First-principles data

hexagonal tungsten disilicide (space group P6_422, No. 181), (0001) face, film thickness 11.1 Å by PET-OMat-S (machine-learned potential) → surface energy 1.62 J/m²
In2SeS (space group P-3m1, No. 164), 2D sheet, 3 monolayers by PBE+D3(BJ) → cleavage energy 0.31 J/m²
WMoSe4 (space group Pmma, No. 51), 2D sheet, layer count 1 by r2SCAN+rVV10 → electron affinity 3.87 eV
MoSeS (molybdenum sulfide selenide) (space group Pm, No. 6) by CHGNet 0.3.0+D3(BJ) (machine-learned potential) → volume 18.5 Å³ per atom
In5GaSe6 (space group Cm, No. 8), 2D sheet, layer count 1 by r2SCAN+D3(BJ) → formation energy -0.60 eV per atom
GaAlAsSb (space group P3m1, No. 156), (11-20) face, film thickness 8.5 Å by PBE → ionization energy 5.06 eV
TiSiO4 (titanium orthosilicate) (space group I-4, No. 82), neutral lithium at an interstitial site (Li_i), 24-atom simulation cell by LDA → calculated widest gap near the Fermi level 3.835 eV, calculated gap between filled and empty levels 0.000 eV
Cd2As3I (space group C2/c, No. 15) by PBEsol → volume 26.2 Å³ per atom; vs experiment: volume 26.35 Å³/atom (diffraction)